First-principles data

According to HSEsol, Co9Al2Ga in #71 (remark: doubtful: the cell isn't fully relaxed) has a net moment of 1.3 μB/atom.
According to hybrid DFT (HSE06), MgMnNi4Au2N2 in #139 (remark: not the ground state) has a net moment of 0.6 μB/atom.
At the DD-r2SCANH level, potassium chromite in #63 shows a net moment of 0.0 μB/atom.
According to hybrid DFT (HSE06), wolframite-type nickel molybdate (biaxial ε∥ = -1%, (010) plane) (remark: not the ground state) has a net moment of 0.3 μB/atom.
According to hybrid DFT (HSE06), Fe3Ge in #225 (uniaxial strain ε = +1.2% along [111]) has a net moment of 2.1 μB/atom. As measured, unstrained Fe3Ge (Fm-3m) has a saturation moment per atom of 1.323 μB (saturation magnetisation).
According to optB88-vdW, Mn2CoSn in F-43m (-1.2% uniaxial strain along [111]) has a net moment of 1.8 μB/atom. Experiment gives unstrained Mn2CoSn (F-43m) a saturation moment per atom of 0.745 μB (polycrystal, 5 K, SQUID).
At the DFT (r2SCAN) level, Ti2CuZn in Cmmm shows a net moment of 0.4 μB/atom.
According to DFT (r2SCAN), VPbO2 in #166 (uniaxial strain ε = -2% along [11-20]) has a net moment of 0.5 μB/atom.
According to PBEsol+U, Cd3Mn2SeTe4 in I-4m2 (remark: not the ground state) has a net moment of 1.0 μB/atom.
According to MVS, ScMn2Si2 in #139 has a net moment of 1.0 μB/atom.
According to DFT-PBEsol, CdMnTe2 in #25 (remark: not the ground state) has a net moment of 1.2 μB/atom.
According to DFT (r2SCAN), Tl2MnSnTe4 in #121 has a net moment of 0.0 μB/atom.
At the hybrid DFT (HSE06) level, PrMn2Si2 in #139 shows a net moment of 1.8 μB/atom.
At the WC level, VPd3 in #221 (biaxial ε∥ = +2.4%, (111) plane) (remark: not the ground state) shows a net moment of 0.3 μB/atom.
According to r2SCAN+rVV10, SnFe3Ge2 in P6/mmm has a net moment of 1.1 μB/atom.
At the DFT (r2SCAN) level, Co4Mn3Fe in Im-3m shows a net moment of 2.1 μB/atom.
At the DFT-PBEsol level, Ni5Pb in #155 shows a net moment of 0.1 μB/atom.
According to SOGGA, Zr2CrFe3 in #166 (remark: not the ground state) has a net moment of 0.3 μB/atom.
According to TASK, hexagonal gadolinia has a net moment of 2.8 μB/atom.
At the DFT (r2SCAN) level, Rh2Cu3 in #139 (at 4 GPa) (remark: doubtful) shows a net moment of 0.3 μB/atom.
According to r2SCAN+rVV10, AgFeSb in #129 has a net moment of 0.9 μB/atom.
According to HSE12, CoNi7 in #225 has a net moment of 1.0 μB/atom.
According to DFT (r2SCAN), rutile vanadium dioxide in #136 (uniaxial strain ε = +2% along [110]) has a net moment of 0.3 μB/atom.
According to r2SCAN+SOC, FeIr5 in Cmmm has a net moment of 0.0 μB/atom.
At the AM05 level, Zn5NiO6 in #12 shows a net moment of 0.2 μB/atom.
At the PBEsol+SOC level, CuAl2-type iron digermanide (uniaxial strain ε = -2.4% along [001]) shows a net moment of 0.4 μB/atom.
According to r2SCAN+rVV10, FeMn2CoAl2 in #139 has a net moment of 1.8 μB/atom.
At the hybrid DFT (HSE06) level, ZrRuSn in #189 (with the lattice vectors of ZrRuAl) shows a net moment of 0.1 μB/atom.
According to DFT-PBEsol, FePd4Au in #47 has a net moment of 0.7 μB/atom.
At the rVV10 level, MgV2I6 in #12 shows a net moment of 0.7 μB/atom.
According to MS-PBEl, LiFeF6 in #148 (shear strain of +5.4% between the [0001] and [11-20] directions) has a net moment of 0.4 μB/atom.
According to DFT (LDA), PdNi2Al in #123 has a net moment of 0.1 μB/atom.